Calculated properties

MoWS₂Se₂ [P6̄m2] was studied in HSE06@PBE, where its calculated direct band gap equals 1.248 eV. In experiments on MoWS2Se2 (alloy, P63/mmc), the optical gap is 1.74 eV (nanostructure, UV-Vis absorbance). Al₅Ga₃N₈ [Cm] was studied in DFT (LDA), where its calculated direct band gap equals 3.359 eV. AlLuSc₂O₆ [R3] was studied in DFT (r2SCAN), where its calculated direct band gap equals 5.021 eV. Within DFT-PBE, AlIn₂Sc₃N₆ [C2/m] (+3% biaxial strain in (001), no Poisson relaxation) is found to have a calculated direct band gap of 1.847 eV. HfSn2PtSe8 [C2/m] was studied in hybrid DFT (HSE06), where its calculated direct band gap equals 0.748 eV. Ga₂PAs [P3m1] was studied in HSE06@PBE, where its calculated direct band gap equals 1.525 eV. In experiments on GaP0.5As0.5 (alloy, F-43m), the smallest direct gap is 2.04 eV (polycrystal, 1e+17 carriers per cm³, 300 K, electroreflectance). AlN [Fm-3m] (-4.5% biaxial strain in the (110) plane) was studied in LAK, where its calculated direct band gap equals 7.447 eV. In experiments on AlN (F-43m), the smallest direct gap is 5.93 eV (film, spectroscopic ellipsometry). Within DFT-PBEsol, Zn₂KRbF₆ [Fm3̄m] is found to have a calculated direct band gap of 3.660 eV. Within DFT (r2SCAN), CaCd2Sb2 [P-3m1] (on the lattice of CaMn2Sb2) is found to have a calculated direct band gap of 0.920 eV. Within GW (G₀W₀@PBE), Ge₆SeTe₅ [Cm] (biaxially strained by +2% in the (001) plane) is found to have a calculated direct band gap of 0.895 eV. 8H-zinc(II) sulfide (biaxially strained by -1.5% in the (101̄0) plane) was studied in DFT-PBE, where its calculated direct band gap equals 2.072 eV. In the lab, unstrained ZnS (8H, P63mc) shows a band gap of 3.83 eV. Within DFT (LDA), diphosphorus triselenide [R3̄m] (remark: doubtful: the gap is so narrow that the bands may be crossed or inverted) is found to have a calculated direct band gap of 0.135 eV. Within HSE06@PBE, GeSi₂O₆ [C222] is found to have a calculated direct band gap of 6.712 eV. Within PBE+D3(BJ)-ATM, TiO2 [P42/mnm] (on the lattice of GeO2) is found to have a calculated direct band gap of 1.977 eV. In experiments on unstrained TiO2 (rutile, P42/mnm), the smallest direct gap is 3.2 eV. Within hybrid DFT (HSE06), TiZr₃S₈ [Amm2] (under an applied pressure of 4.5 GPa) is found to have a calculated direct band gap of 1.367 eV. A 2D slab of MoWS₄ was studied in PBE0, where its calculated direct band gap equals 2.941 eV.